Simulation summary

Compound; Space group; System; Functional; Remark; Calculated band gap [eV]; experiment
F6MgSrZn; P312; (0001) biaxial strain, ε∥ = +1%, ε⊥ = 0; HSE06; -; 7.68; -
Ba2GeO6Sn; P4/mmm; in the Ba2SnPbO6 lattice; HSE06; doubtful; 0.29; -
HfMo2S8Sn; P2/m; P = 4 GPa; HSE06; -; 0.00; -
Ca4As2BrI; R-3m; -; r²SCAN+rVV10; -; 1.75; -
Ni4RhTa; F-43m; biaxial ε∥ = +2%, (111) plane; r²SCAN-L; -; 0.00; -
InGa6P4Sb3; Cm; on the lattice of InGa6As4Sb3; BEEF-vdW; -; 0.00; -
Ca3Ge4MgO12; Pm; -; HSE06; -; 4.14; -
Au2CuZn; P4/mmm; -; HSE06; -; 0.00; -
Fe2Mn5Pt7; P4/mmm; -; r²SCAN; not the ground state; 0.00; -
Rh2Cu7; P-31m; -; HSE06; -; 0.00; -
C3TiZr3; R3m; -; rMS-RPBEl; -; 0.00; -
Ag2Au9Cu; C2/m; (100) biaxial strain, ε∥ = +1.5%, ε⊥ = 0; HSE06; -; 0.00; -
Ir2Nb5Ti; P-4m2; -; LDA; -; 0.00; -
Be2CdHgSe4; I-42m; -; HSE06; -; 1.99; -
silver gallium sulfide; Amm2; -; r²SCAN; -; 0.00; AgGaS2 (I-42d): band gap 2.64 eV (optical absorption edge)
O6RuTaTi; P4_2nm; -; HSE06; -; 1.71; -
K2O6PoZr; Fm-3m; -; MN12-SX; -; 2.45; -
C6H18B3Cl6N3Pb3; R3c; -; LDA; -; 2.97; -
Al5Cu2Ni2Rh; P4mm; (001) biaxial strain, ε∥ = +1%, ε⊥ = 0; HSE12s; -; 0.00; -
Al3As3B5Sb5; P3m1; -; PBEsol; -; 0.00; -
FeIr3Ni2; Cmmm; in the FeCo3Ni2 lattice; PBEsol; -; 0.00; -
Tl2AgSb; Amm2; at 2 GPa; HSE06; -; 0.00; -
AuBiIn2Sn; P3m1; -; HSE06; -; 0.00; -
Ir3O8Ru; Immm; uniaxial strain ε = +2% along [100]; HSE06; -; 0.00; -
CdMgSeTe; Pmn21; -; LDA; -; 0.85; -
Nb10Pb7; P-31m; -; HISS; -; 0.00; -
FePt5; Cmmm; spin-restricted; LDA; -; 0.00; -
CoPtPdNi5; P4/mmm; +1% uniaxial strain along [110], other dimensions held; PBEsol+DMFT; -; 0.00; -
MnNiTe; R3m; -; HSE06; -; 0.70; -
Ca3CrO6; R3; -; HSE06; -; 2.18; -
C7H7NO3S; P-1; P = 2 GPa; GW (G₀W₀@r²SCAN); -; 4.03; -
antimony oxysulfide; C2/m; -; LDA; -; 1.14; -